Within LDA (VWN), MoSi2-type Ti<sub>2</sub>Pd ((001) biaxial strain, ε = -0.75%) is found to have a N(E) within ~0.2 eV of E<sub>F</sub> of 0.648 states/eV per atom and an average v<sub>F</sub> of 4.075 10⁵ m/s. Within GGA-PBEsol, TiTaMo2 (space group Fm-3m) is found to have a N(E) within ~0.2 eV of E<sub>F</sub> of 1.154 states/eV per atom, an average v<sub>F</sub> of 5.026 10⁵ m/s, a direction-averaged ω<sub>p</sub> of 7.907 eV and a product of resistivity and electron mean free path, averaged over directions of 4.977 10⁻¹⁶ Ω m². Ti<sub>3</sub>Ru<sub>2</sub>Al (space group P4/mmm, no. 123) was studied in vdW-DF-C09, where its N(E) within ~0.2 eV of E<sub>F</sub> equals 0.623 states/eV per atom. Within GGA-PBE, NaCl-type LaSe is found to have a N(E) within ~0.2 eV of E<sub>F</sub> of 0.540 states/eV per atom and an average v<sub>F</sub> of 7.956 10⁵ m/s. Within GGA-PBE, rock-salt HgS (space group Fm-3m) is found to have a N(E) within ~0.2 eV of E<sub>F</sub> of 0.445 states/eV per atom and an average v<sub>F</sub> of 5.554 10⁵ m/s. MgCNi3 (space group Pm-3m) (at 12 GPa) was studied in r²SCAN, where its N(E) within ~0.2 eV of E<sub>F</sub> equals 0.815 states/eV per atom, its direction-averaged ω<sub>p</sub> equals 3.618 eV and its product of resistivity and electron mean free path, averaged over directions equals 10.43 10⁻¹⁶ Ω m². Experimentally, MgCNi3 (Pm-3m) at ambient pressure has a plasma energy of 2.11 eV (polycrystal, 300 K, Drude-Lorentz fit to infrared conductivity). bcc Ba (+2.4% uniaxial strain parallel to [111]) was studied in LDA, where its N(E) within ~0.2 eV of E<sub>F</sub> equals 1.234 states/eV per atom, its average v<sub>F</sub> equals 3.830 10⁵ m/s, its direction-averaged ω<sub>p</sub> equals 3.429 eV, its in-plane Drude plasma frequency equals 3.418 eV, its c-axis unscreened plasma energy equals 3.451 eV and its product of resistivity and electron mean free path, averaged over directions equals 21.70 10⁻¹⁶ Ω m². L12 NaPb<sub>3</sub> was studied in PBE+D3(BJ), where its N(E) within ~0.2 eV of E<sub>F</sub> equals 0.501 states/eV per atom. Within r²SCAN, Al (space group Fm-3m, no. 225) is found to have a N(E) within ~0.2 eV of E<sub>F</sub> of 0.357 states/eV per atom and an average v<sub>F</sub> of 15.35 10⁵ m/s. Within vdW-DF2, body-centered cubic Na ((110) biaxial strain, ε = +1%) is found to have a N(E) within ~0.2 eV of E<sub>F</sub> of 0.424 states/eV per atom, an average v<sub>F</sub> of 11.50 10⁵ m/s, a direction-averaged ω<sub>p</sub> of 6.248 eV, a product of resistivity and electron mean free path, averaged over directions of 13.86 10⁻¹⁶ Ω m², a strain energy of 0.179 meV atom⁻¹ and an average in-plane normal stress (+ tensile, − compressive) of 0.115 GPa. In the lab, unstrained Na (Im-3m) shows a plasma energy of 5.7 eV (Drude fit to optical data). Within r²SCAN, B2 IrAl (space group Pm-3m) (remark: doubtful) is found to have a N(E) within ~0.2 eV of E<sub>F</sub> of 0.206 states/eV per atom and an average v<sub>F</sub> of 4.228 10⁵ m/s. RhPtAl<sub>2</sub> (space group P4/mmm, no. 123) was studied in SCAN, where its N(E) within ~0.2 eV of E<sub>F</sub> equals 0.388 states/eV per atom and its average v<sub>F</sub> equals 6.378 10⁵ m/s. Within LDA, SrIr2 (space group Fd-3m) (-1.5% biaxial strain in the (001) plane) is found to have a N(E) within ~0.2 eV of E<sub>F</sub> of 1.035 states/eV per atom. Mo<sub>3</sub>TiN<sub>4</sub> (space group Pm-3m, no. 221) was studied in r²SCAN (remark: doubtful), where its N(E) within ~0.2 eV of E<sub>F</sub> equals 0.728 states/eV per atom. Within GGA-PBE, AlNbC<sub>2</sub> (space group R-3m, no. 166) is found to have a N(E) within ~0.2 eV of E<sub>F</sub> of 0.185 states/eV per atom and an average v<sub>F</sub> of 6.721 10⁵ m/s. Within r²SCAN, Pt<sub>2</sub>Ga<sub>3</sub> (space group P-3m1, no. 164) (+1.5% equibiaxial strain in (0001), other strain components zero) is found to have a N(E) within ~0.2 eV of E<sub>F</sub> of 0.232 states/eV per atom, a direction-averaged ω<sub>p</sub> of 5.273 eV, an in-plane Drude plasma frequency of 5.729 eV, a c-axis unscreened plasma energy of 4.213 eV, a product of resistivity and electron mean free path, averaged over directions of 16.82 10⁻¹⁶ Ω m² and a ρλ figure of merit for basal-plane transport of 14.76 10⁻¹⁶ Ω m².